Calculated properties

BaAl4Se7 (#7) was studied in PBE0, where its calculated minimum vertical gap between the valence and conduction bands equals 4.18 eV.

rock-salt PbTe (Fm-3m) (on the r2SCAN+rVV10 structure) was studied in r2SCANh, where its calculated minimum vertical gap between the valence and conduction bands equals 1.38 eV. Experimentally, it has a smallest direct gap of 0.32 eV (rocksalt, 300 K).

La2O2(SO4) (C2/c) was studied in vdW-DF3-opt2, where its calculated minimum vertical gap between the valence and conduction bands equals 4.86 eV. In experiments on La2O2(SO4) (C2/c), the band gap is 5.3 eV (monoclinic).

Within r2SCAN0, monoclinic La2Ti2O7 is found to have a calculated minimum vertical gap between the valence and conduction bands of 5.64 eV. When it is measured, the band gap is 3.8 eV (monoclinic perovskite).

CuAlTe2 (I-42d) (on the r2SCAN+rVV10 structure) was studied in DD-RSH-CAM with spin-orbit coupling, where its calculated minimum vertical gap between the valence and conduction bands equals 2.38 eV. In experiments on it, the band gap is 2.06 eV.

alpha-GeSe (Pnma) (on the r2SCAN+rVV10 structure) was studied in QSGW with the vertex, where its calculated minimum vertical gap between the valence and conduction bands equals 1.64 eV. In experiments on it, the smallest direct gap is 1.15 eV (single crystal, room-temperature absorption).

Within B3LYP, ThOSe (#129) is found to have a calculated minimum vertical gap between the valence and conduction bands of 2.25 eV. In the lab, it shows a band gap of 1.65 eV (single crystal, single-crystal optical absorption).

Within HSEsol, BiPS4 (Ibca) is found to have a calculated minimum vertical gap between the valence and conduction bands of 2.24 eV.

MnAl2O4 spinel (#227) was studied in B3LYP, where its calculated minimum vertical gap between the valence and conduction bands equals 4.88 eV.

Within r2SCANh, BaFeF4 (#36) is found to have a calculated minimum vertical gap between the valence and conduction bands of 3.09 eV.

rutile SnO2 was studied in PBE0, where its calculated minimum vertical gap between the valence and conduction bands equals 3.65 eV. When it is measured, the band gap is 3.5 eV (approximate).

Within revPBE, Cu2MgSiS4 (#31) is found to have a calculated minimum vertical gap between the valence and conduction bands of 1.59 eV. In the lab, Cu2MgSiS4 (Pmn21) shows an optical gap of 3.2 eV (at an unstated temperature, by diffuse reflectance).

rock-salt BaO (#225) (at the r2SCAN geometry) was studied in HISS, where its calculated minimum vertical gap between the valence and conduction bands equals 3.89 eV. When BaO (Fm-3m) is measured, the smallest direct gap is 3.98 eV (NaCl type, single crystal, 2 K, direct gap at X point).

SrO2 (#139) was studied in r2SCANh, where its calculated minimum vertical gap between the valence and conduction bands equals 4.33 eV.

cubic RbBH4 (#216) was studied in r2SCAN0, where its calculated minimum vertical gap between the valence and conduction bands equals 8.40 eV.

tetragonal PdS was studied in HSE06, where its calculated minimum vertical gap between the valence and conduction bands equals 1.10 eV. Experimentally, it has a band gap of 1.6 eV (approximate, n-type).

Within PBE0, SrMg3SiN4 (I41/a) is found to have a calculated minimum vertical gap between the valence and conduction bands of 4.86 eV.

α-MnS (Fm-3m) (on the r2SCAN structure) was studied in LC-ωPBE, where its calculated minimum vertical gap between the valence and conduction bands equals 8.42 eV.

Within HISS, PbVO2(SeO3)F (#61) (at the r2SCAN geometry) is found to have a calculated minimum vertical gap between the valence and conduction bands of 4.55 eV.

Tl2TeBr6 (#128) (after r2SCAN+rVV10 structural relaxation) was studied in HSE06, where its calculated minimum vertical gap between the valence and conduction bands equals 2.84 eV. In experiments on Tl2TeBr6 (P4/mnc), the optical gap is 2.06 eV (optical).

Within B3LYP, AgSbO3 (#227) (at the r2SCAN geometry) is found to have a calculated minimum vertical gap between the valence and conduction bands of 2.38 eV. In experiments on AgSbO3 (Fd-3m), the band gap is 2.3 eV (powder, spectroscopic ellipsometry).

Within r2SCAN0, bytízite (Cu3SbSe3) (at the r2SCAN geometry) is found to have a calculated minimum vertical gap between the valence and conduction bands of 2.34 eV.

Within HSE06+D3, Pb3BiV3O12 (#9) is found to have a calculated minimum vertical gap between the valence and conduction bands of 3.89 eV.

Within HSE06+D3, spinel CdCr2Se4 (Fd-3m) (remark: D3 may have made this false) is found to have a calculated minimum vertical gap between the valence and conduction bands of 1.52 eV. In experiments on it, the band gap is 1.3 eV (spinel, 298 K, approximate).

wurtzite GaN (P63mc) (on the r2SCAN structure) was studied in evGW0, where its calculated minimum vertical gap between the valence and conduction bands equals 3.64 eV. Experiment gives it a band gap of 3.4 eV (bulk).

Pb7Bi4Se13 (#12) was studied in RPBE (remark: it relaxed far from the starting structure), where its calculated minimum vertical gap between the valence and conduction bands equals 0.83 eV. In the lab, it shows a band gap of 0.29 eV (monoclinic).

Within PBE, BGO (Bi4Ge3O12) is found to have a calculated minimum vertical gap between the valence and conduction bands of 3.55 eV. In the lab, it shows a band gap of 4.1 eV (eulytite, 298 K, approximate value).

orthorhombic LiInS2 was studied in revPBE+D3, where its calculated minimum vertical gap between the valence and conduction bands equals 2.44 eV. In the lab, LiInS2 (Pna21) shows a band gap of 3.56 eV (298 K).

Within LAK, CoP2 (P21/c) is found to have a calculated minimum vertical gap between the valence and conduction bands of 0.53 eV. In experiments on it, the band gap is 0.34 eV (powder, temperature dependence of resistivity).

Within PBE+D3, orthoferrite SmFeO3 (#62) (remark: 4f levels left out) is found to have a calculated minimum vertical gap between the valence and conduction bands of 0.56 eV. When it is measured, the optical gap is 2.06 eV.

Within G0W0 from r2SCAN, LiZnN (#216) (at the r2SCAN geometry) is found to have a calculated minimum vertical gap between the valence and conduction bands of 2.06 eV. In experiments on LiZnN (F-43m), the band gap is 1.98 eV (photoacoustic spectroscopy).

defect chalcopyrite ZnGa2S4 was studied in HSEsol, where its calculated minimum vertical gap between the valence and conduction bands equals 3.53 eV.